Calculated properties

v2-sregTM gives the (110) surface plane of ordered Mg0.5Zn0.5S [Pmn21] (10.1 Å film) an electron affinity of 3.28 eV.
r²SCAN+D3(BJ) predicts that AgIn3 [P-6m2] has a volume of 23.1 Å³/atom.
BLYP gives Mo2Sn3Te10 [C2/m] a density of states within about 0.4 eV of the Fermi level of 0.584 states/eV per atom.
HSE06 hybrid DFT gives the (100) surface plane of Mn2Fe3Ni2 [C2/m] (14.8 Å film) (remark: not the ground state) a density of states within about 0.2 eV of the Fermi level of 0.306 states/eV per atom, a spin polarisation near the Fermi level of -32.57 % and a largest spin moment on one atom of 3.739 μB.
HSE06 hybrid DFT gives the (110) surface plane of Y5CuTe4 [I4/m] (13.4 Å film) (remark: doubtful: the average over energy may be far from the value at the Fermi level itself, and can even change the other way) a density of states within about 0.2 eV of the Fermi level of 0.312 states/eV per atom.
HSE12 gives the (010) surface plane of HfZr2MoC4 [C2/m] (6.4 Å film) a calculated band gap of 0.00 eV.
HSE06 hybrid DFT predicts that Ba4AgIn [P4/mmm] has a calculated band gap of 0.00 eV.
PET-OMat-S (machine-learned potential) gives Si_Ga in Sr2Au3Ga [Pmm2] (1 in 4) a substitution energy of 0.28 eV.
DFT-LDA predicts that the (001) surface plane of SrCaInN [Cmcm] (4.9 Å film) (remark: doubtful: it includes the strain energy of another functional's geometry) has a surface energy of 0.80 J/m2.
HSE06 hybrid DFT gives Ca2NH [Fd-3m] a volume of 16.1 Å³/atom. In experiments on Ca2NH (Fd-3m), the volume is 16.28 Å³/atom (293 K, diffraction).
SevenNet-0 (machine-learned potential) predicts that La3RhNi2Sn3 [P-62m] has a bulk modulus of 84 GPa.
GGA-PBEsol predicts that Zr substituting for Ti in TiAl3 [C2/m] (1 in 9) (remark: doubtful: it relaxed to a cell whose proportions differ from the given one's by over 8%) has a density of states within about 0.4 eV of the Fermi level of 0.561 states/eV per atom.
r²SCAN+SOC predicts that the (010) surface plane of Sr2AuCu [P21/m] (6.7 Å film) (remark: doubtful: it includes the strain energy of another functional's geometry) has a surface energy of 0.65 J/m2.
r²SCAN+SOC predicts that MoB [C2/c] has a density of states within about 0.4 eV of the Fermi level of 0.409 states/eV per atom.
LDA (VWN) predicts that the (110) surface plane of RuCuGa2 [P4/mmm] (6.6 Å film) has a density of states within about 0.2 eV of the Fermi level of 0.434 states/eV per atom.
HSE06 hybrid DFT predicts that S substituting for As (site 3 of 4) in Ga6Al2As7Sb [Pmm2] (1 in 14) (remark: doubtful: it includes the strain energy of another functional's geometry) has a substitution energy of 0.80 eV.
PET-OMat-S (machine-learned potential) gives Pb substituting for Ga (5-fold site) in La2Pt4NiGa3 [C222] (1 in 9) a substitution energy of 1.43 eV.
r2SCAN meta-GGA predicts that the (100) surface of Ti3B4 [Immm] (7.6 Å film) has a surface energy of 3.61 J/m2.
HSE12 gives the (010) surface of Nb2Ni2GeSi [Pmc21] (14.2 Å film) a density of states within about 0.2 eV of the Fermi level of 0.446 states/eV per atom.
WC predicts that the (110) surface plane of RhPSe [P213] (8.2 Å film) (remark: doubtful: the gap is so narrow that the bands may be crossed or inverted) has a calculated smallest direct gap of 0.077 eV.
HSE06+D3 gives a sheet of MoSSe [Pmma] (2 layers) an ionization potential of 5.77 eV.
B3LYP predicts that S_O in CaCu3O4 [Cmmm] (25% S) (remark: doubtful) has a calculated widest gap near the Fermi level of 1.494 eV.
optB88-vdW predicts that Ti_Sc in ScS [P63/mmc] (1 in 18) (remark: doubtful: it includes the strain energy of another functional's geometry) has a substitution energy of 1.21 eV.
PET-OMAD-S (machine-learned potential) gives Zr_Ta^0 in ZrTaIr2 [P4/mmm] (32-atom cell, from the pure elements) a formation energy of -0.20 eV.
r2SCAN meta-GGA predicts that UWC2 [Pnma] has a formation energy of -0.41 eV/atom.
r2SCAN meta-GGA predicts that Y5ZrN6 [C2/m] has a lattice constant a of 5.917 Å, a lattice constant b of 10.25 Å and a lattice constant c of 5.915 Å.
r2SCAN meta-GGA predicts that Ru substituting for Co (site 6 of 8) in Co4Ni2Cu [P3m1] (4.17% Ru) has a density of states within about 0.4 eV of the Fermi level of 0.828 states/eV per atom, a spin polarisation near the Fermi level of -62.12 %, a net spin moment of the cell of 50.97 μB and a largest spin moment on one atom of 1.994 μB.
GGA-PBEsol predicts that Cd_Ta in rock-salt TaC [Fm-3m] (1 in 27) has a density of states within about 0.4 eV of the Fermi level of 0.286 states/eV per atom.
GGA-PBEsol gives Mn_Nb in NbS [P3m1] (1 in 18) a substitution energy of 1.08 eV.
HSE06 hybrid DFT predicts that the (110) surface of Ti3WNi2 [P4/mmm] (8.7 Å film) has a density of states within about 0.2 eV of the Fermi level of 0.829 states/eV per atom.
HSE06 hybrid DFT predicts that As_P in KGaPH [P3m1] (25% As) has a lattice constant a of 3.959 Å, a lattice constant c of 6.051 Å, a mean distance from the doped site to its 3 nearest neighbours of 2.471 Å and a change in volume per atom of 1.707 %.
GGA-PBEsol gives Li3Ca2Sc3 [Amm2] (remark: doubtful: the cell and its end members may not have kept one structure) an energy of mixing from Ca5Sc3 and Li5Sc3 in the Cmmm structure of 33.83 meV/atom.